Computed values

1. Zn3S2Se [#156], (11-20) biaxial strain, ε = +1.2%: HSE06@PBE theoretical smallest direct gap 2.277 eV
2. WRu2 [#227]: PBE volume per atom 15 Å³/atom
3. LaTiO2Se [#123]: PBE formation energy -2.3 eV per atom
4. GeSSe, sheet, +1% in-plane biaxial strain: PBE+D3(BJ)-ATM+SOC (remark: doubtful) ionization energy 6.0 eV
5. WVN2 [#194], +1.2% strain applied along the [11-20] axis: PBE lattice parameter a 2.802 Å, c 11.12 Å, density 11.46 g/cm^3, average distance from each atom to its closest neighbor 2.103 Å, shortest N–neighbor distance in the first coordination shell 2.073 Å, maximum distance from N to its first-shell neighbors 2.197 Å
6. Pr2MoN2O2 [#187], at 2.5 gigapascals: PBE+U (remark: doubtful) near-EF spin polarization 80.07 %
7. PtNiSi2 [#31], (100) biaxial strain, ε = -0.8%: revPBE average DOS within approximately ±0.2 eV of the Fermi level 0.283 states/eV per atom
8. cubic In2Ge2O7, (001) biaxial strain, ε = +1.2%: PBEsol volume per atom 11 Å³/atom [experiment: unstrained In2Ge2O7 (C2/m): volume = 12.73 Å³/atom (300 K, diffraction)]
9. 21R-SiC [#160], (10-10) biaxial strain, ε = +0.8%: PET-OMat-S (machine-learned potential) elastic strain energy 2.156 meV atom⁻¹, mean in-plane stress (negative in compression) 4.080 GPa
10. α-GeTe, ε_biax = +1.6% in the (11-20) plane, all other strains zero: r²SCAN theoretical bandgap 0.5 eV [experiment: unstrained GeTe (distorted rock salt, R3m): band gap = 0.6 eV]
11. Mg2ZrSiP4 [#82], at 10 gigapascals: PBEsol average DOS within approximately ±0.2 eV of the Fermi level 0.467 states/eV per atom
12. GaTe, sheet, +0.8% biaxial strain in its plane: HSE06 theoretical smallest direct gap 2.200 eV
13. α-quartz SiO2 [P3121]: PBE lowest optical phonon frequency at Γ (imaginary shown as negative) 114.4 cm-1
14. LiInSn2O6 [#25]: PBE (remark: doubtful) directional harmonic mean hole mass ⟨1/mh*⟩⁻¹ 3.449 m₀
15. Cr4Ir7Si6 [#229]: PBE highest spin moment of any atom 2.980 μ_B
16. FeNiB2 [#119], (001) biaxial strain, ε = -2.4%: PBE lattice parameter a 2.883 Å, c 15.05 Å, density 7.227 g/cm^3, average distance from each atom to its closest neighbor 1.950 Å, shortest Ni–neighbor distance in the first coordination shell 2.127 Å, maximum distance from Ni to its first-shell neighbors 2.202 Å
17. Hg3S2Se [P3m1], at 3 GPa: Stillinger-Weber (force field) volume per atom 25 Å³/atom
18. PbSe, sheet: r²SCAN ionization energy 4.6 eV
19. CdMn2ZnTe4 [#8], ε_biax = +2% in the (001) plane, all other strains zero: MACE-MPA-0 (machine-learned potential) elastic strain energy 6.912 meV atom⁻¹, mean in-plane stress (negative in compression) 1.635 GPa
20. MnNi [#166]: r²SCAN (remark: not the ground state; doubtful) average DOS within approximately ±0.2 eV of the Fermi level 1.536 states/eV per atom, average electron speed at the Fermi level 2.958 10⁵ m/s
21. PbGe3Te4 [#6]: r²SCAN+rVV10 d_avg (Te site to first-shell neighbours) 2.838 Å
22. VNbO4 [#65], spin-polarized, FM: PBE+U average DOS within approximately ±0.4 eV of the Fermi level 0.375 states/eV per atom, near-EF spin polarization 75.87 %, highest spin moment of any atom 1.648 μ_B
23. CuGaCl4 [#10]: r²SCAN+D3(BJ) (remark: doubtful: it includes the strain energy of another functional's geometry) formation energy -1.0 eV per atom
24. Mg3Cd3S4Se2 [Cm], +3.38% shear strain between [010] and [001]: PBEsol theoretical bandgap 0.5 eV
25. ScNi2 [Fd-3m]: SevenNet-l3i5 (machine-learned potential) formation energy -0.5 eV per atom [experiment: formation enthalpy = -129 kJ/mol, or -0.4457 eV/atom (powder, direct synthesis calorimetry)]
26. Sc4C3N [#221]: LDA (VWN) average DOS within approximately ±0.2 eV of the Fermi level 0.587 states/eV per atom
27. Al4AsSb3 [Amm2]: PBE0 theoretical smallest direct gap 1.833 eV
28. Fe6GaBi [#187]: SevenNet-0 (machine-learned potential) formation energy 0.1 eV per atom
29. CrSb2 [Pnn2], -2.4% uniaxial strain along [010]: CHGNet 0.3.0 (machine-learned potential) elastic strain energy 1.003 meV atom⁻¹, uniaxial stress (tension positive) -0.637 GPa
30. In3Ga2AlP6 [C2]: r²SCAN+D3(BJ) conduction-band effective mass 0.15 m₀
31. HgZn3S4 [Cm]: PBEsol directional harmonic mean hole mass ⟨1/mh*⟩⁻¹ 0.361 m₀
32. HfZrO4 [#115], (110) biaxial strain, ε = +1%: PBE strain along the (110) plane normal -0.397 %